Calculated properties

| Crystal | Space group | Case | Functional | Remark | Result | expt. |
|---|---|---|---|---|---|---|
| triclinic SrCrTiO6 | P-1, no. 2 | - | r2SCAN meta-GGA | - | density 3.99 g/cc; ΔE vs. competing phases 48 meV atom⁻¹; cohesive energy (E_coh) 5.76 eV atom⁻¹ | - |
| triclinic BaRh2SiS6 | P-1, no. 2 | - | HSE06 hybrid DFT | - | calculated smallest direct gap 2.17 eV; density 4.19 g/cc | - |
| orthorhombic RuIr2O7 | Immm, no. 71 | - | r²SCAN+rVV10 | the magnetic order is undecided | magnetic moment per atom 0.00 μ_B/atom | - |
| rhombohedral Fe2CrRuO6 | R3, no. 146 | - | r²SCAN+U | - | density 5.87 g/cc; ΔE vs. competing phases 72 meV atom⁻¹ | - |
| triclinic SmFe4Al8 | P1, no. 1 | - | r2SCAN meta-GGA | - | G 80 GPa; Young's modulus of elasticity 194 GPa | - |
| orthorhombic Tl3FeI5 | Pma2, no. 28 | - | r²SCAN+U+rVV10 | - | ΔEf -0.58 eV atom⁻¹ | - |
| GdPtSb | F-43m | - | r2SCAN meta-GGA | - | calculated band gap 0.38 eV | - |
| orthorhombic Ti2MoN4 | Pmma, no. 51 | - | r2SCAN meta-GGA | - | calculated band gap 0.00 eV | - |
| trigonal NiZn2Al | P3m1, no. 156 | - | r2SCAN meta-GGA | - | volume 13.6 A^3/atom | - |
| cristobalite-type phosphoryl nitride | I212121, no. 24 | - | HSE06 hybrid DFT | - | calculated band gap 6.69 eV | - |
| tetragonal ordered LiHg0.5Zn0.5I2 | I-42m, no. 121 | - | G0W0@HSE06 | - | min. Eg^dir (G0W0, HSE06 start) 4.47 eV; G0W0 offset of the lowest direct gap above the band gap (HSE06 starting point) 0.22 eV | - |
| LuY3Cu4Ge4 | P63mc | - | r²SCAN+rVV10 | - | volume 18.4 A^3/atom | - |
| monoclinic La2VTe5 | P21/m, no. 11 | - | r²SCAN+rVV10 | - | volume 30.9 A^3/atom | - |
| full-Heusler Ru2CrSi | - | double counting: fixed, bands: pbesol, kelvin: 600 | PBEsol+DMFT at 600 K with a fixed double counting, paramagnetic | - | DMFT bandgap Eg in the PM phase 0.2 eV; long-time local moment from DMFT 2.38 μ_B; instantaneous on-site magnetic moment m_inst (DMFT) 2.82 μ_B | - |
| rutile cobaltous fluoride | - | - | r²SCAN+U | - | volume 11.7 A^3/atom | volume = 11.69 Å³/atom (diffraction) |
| tetragonal Mn2Co5Sn | P4/mmm, no. 123 | - | r2SCAN meta-GGA | - | maximum local magnetic moment 3.56 μ_B; Js 1.74 T; abs((N_↑ − N_↓)/(N_↑ + N_↓)) at EF 71 %; lowest energy among non-FM spin configurations, referenced to FM 142 meV per magnetic atom | - |
| monoclinic CaMnZnP2 | P2/m, no. 10 | - | HSE06 hybrid DFT | - | calculated band gap 1.56 eV | - |
| hexagonal Si3BN5 | P-62c, no. 190 | - | r2SCAN meta-GGA | - | volume 10.1 A^3/atom | - |
| Ir2PdGe | Pmc21 | - | r2SCAN meta-GGA | - | ΔEf -0.21 eV atom⁻¹ | - |
| triclinic Al5Ta2V3O14N2 | P1, no. 1 | - | HSE06 hybrid DFT | - | volume 9.7 A^3/atom | - |
| tetragonal ScFe4Be8 | I4/mmm, no. 139 | - | r2SCAN meta-GGA | - | bulk modulus B0 127 GPa | - |
| monoclinic BaCoInO4 | P21/c, no. 14 | - | r²SCAN+U | - | volume 13.2 A^3/atom | - |
| orthorhombic Sr2Sc2Te5 | Immm, no. 71 | - | r2SCAN meta-GGA | - | magnetic moment per atom 0.00 μ_B/atom | - |
| orthorhombic NbVCo | Imma, no. 74 | - | r2SCAN meta-GGA | - | volume 13.8 A^3/atom | - |